First-principles data

Na3ReO4 [I-42m] was studied in PBEsol, where its energy of formation equals -1.62 eV per atom.

Within r2SCAN, Cs2Rb2BeAsP [R3m] ((0001)-plane biaxial strain: +1.5%) (remark: without LO-TO splitting) is found to have a top optical phonon of 825 cm⁻¹.

Within HSE06, Nb5Fe [Cmmm] is found to have a theoretical band gap of 0.00 eV.

Within PBEsol, VMo [P4/nmm] ((2+2) SL) is found to have a resistivity from phonons at 300 K (in the basal plane) of 5.822 μΩ cm, a resistivity from phonons at 300 K (along c) of 6.298 μΩ cm, an electron-phonon coupling constant λ of 0.303 and an electrons' mean free path at 300 K of 11.17 nm.

Within PET-OMat-S+D3(BJ) (machine-learned potential), In4Se5S [Cm] (+1.2% uniaxial deformation along [010]) (remark: without LO-TO splitting) is found to have a top optical phonon of 279 cm⁻¹.

Within PBEsol+D3(BJ), CdSnZn2Te4 [I-4] is found to have a mean electron mass of 0.22 electron masses.

Ti6Si2As [P-62m] was studied in HSE06, where its density of states within about 0.2 eV of the Fermi level equals 0.278 states/eV per atom.

half-Heusler TiCoAs (at 4 GPa) was studied in PBEsol, where its volume equals 13.9 Å³ per atom.

YGaSi2 [P4/mmm] was studied in LDA, where its volume equals 17.3 Å³ per atom.

YMoN3 [Pmc2_1] was studied in r2SCAN+SOC, where its energy of formation equals -1.09 eV per atom.

Within MACE-MPA-0 (machine-learned potential), Ti2TaGe [Fm-3m] is found to have a shear modulus (Hill average) of 53.86 GPa, a Young's modulus (Hill average) of 147.7 GPa, an elastic constant C11 of 223.0 GPa, an elastic constant C12 of 174.7 GPa, an elastic constant C44 of 91.35 GPa and a Poisson's ratio (Hill average) of 0.371.

Within evGW0@r2SCAN, BaAu2SiTe3Se [P1] (ε = +1.6% along [100], all other strain components zero) is found to have a theoretical band gap of 1.75 eV.

GaTaO4 [Cmmm] was studied in PBEsol, where its energy of formation equals -2.50 eV per atom.

Within r2SCAN-L, hcp Al is found to have a volume of 15.8 Å³ per atom. Measurements on Al (Fm-3m) find a volume of 16.60 Å³/atom (diffraction).

Within LDA, GaAl2BAs4 [Amm2] is found to have a lowest optical phonon at the zone centre (negative if imaginary) of 52.96 cm⁻¹.

Within HSE06, CoNi2Zn3 [P4/mmm] (remark: without LO-TO splitting) is found to have a top optical phonon of 256 cm⁻¹.

CaScPt2Zn [I-4m2] was studied in HSE06 (remark: without LO-TO splitting), where its top optical phonon equals 259 cm⁻¹.

Within PET-OMat-S+D3(BJ) (machine-learned potential), CaSn2Se3 [Immm] is found to have a shear modulus (Hill average) of 27.09 GPa, a Young's modulus (Hill average) of 69.16 GPa, a Poisson's ratio (Hill average) of 0.276, a longitudinal speed of sound in a polycrystal of 4.043 km/s, a transverse speed of sound in a polycrystal of 2.248 km/s and an elastic Debye temperature of 249.8 K.

NaAgTe [Cmme] was studied in LDA, where its mean electron mass equals 0.36 electron masses.

Within PBEsol, NbRuRhGa [F-43m] is found to have an energy of formation of -0.47 eV per atom.

Within PBEsol, SrAg2Al [R-3m] is found to have a resistivity at 300 K of 11.0 μΩ cm.

MoRu3Si2 [P4/mmm] was studied in HSE06, where its density of states within about 0.2 eV of the Fermi level equals 0.271 states/eV per atom.

W3Ge5As [C2] (lattice fixed to that of Ta3Ge5As) was studied in r2SCAN (remark: without LO-TO splitting), where its top optical phonon equals 245 cm⁻¹.

AlInN2 [P-4m2] (+1% uniaxial deformation along [100]) was studied in PBEsol (remark: without LO-TO splitting), where its top optical phonon equals 621 cm⁻¹.

CaCo2Si2 [I4/mmm] was studied in PBEsol, where its volume equals 14.5 Å³ per atom.

Li2H4O2BrI [Pmm2] (-1% uniaxial deformation along [001]) was studied in r2SCAN+D3(BJ), where its volume equals 13.8 Å³ per atom.

RbAsS2 [Cc] (+2% biaxial strain in the (010) plane, other dimensions held) was studied in PBEsol, where its lowest optical phonon at the zone centre (negative if imaginary) equals 29.17 cm⁻¹, its mean electronic relative permittivity equals 4.241 and its long-wavelength refractive index (mean over directions) equals 2.059.

In2BaCl2Br2 [C2/m] was studied in rVV10, where its bulk modulus equals 16 GPa.

MgCd2ZnSe4 [Pm] (at 0.5 GPa) was studied in HSE06, where its theoretical band gap equals 2.11 eV.

Within optB86b-vdW, IrW3O8 [Immm] (remark: doubtful: it includes the strain energy of another functional's geometry) is found to have an energy of mixing from IrO2 and WO2 in the P42/mnm structure of 16.13 meV/atom.

Mg3BN3 [P4/mmm] was studied in HSE06, where its theoretical band gap equals 1.36 eV.

Within SCAN, BaAgGe [P-6m2] is found to have a theoretical band gap of 0.00 eV.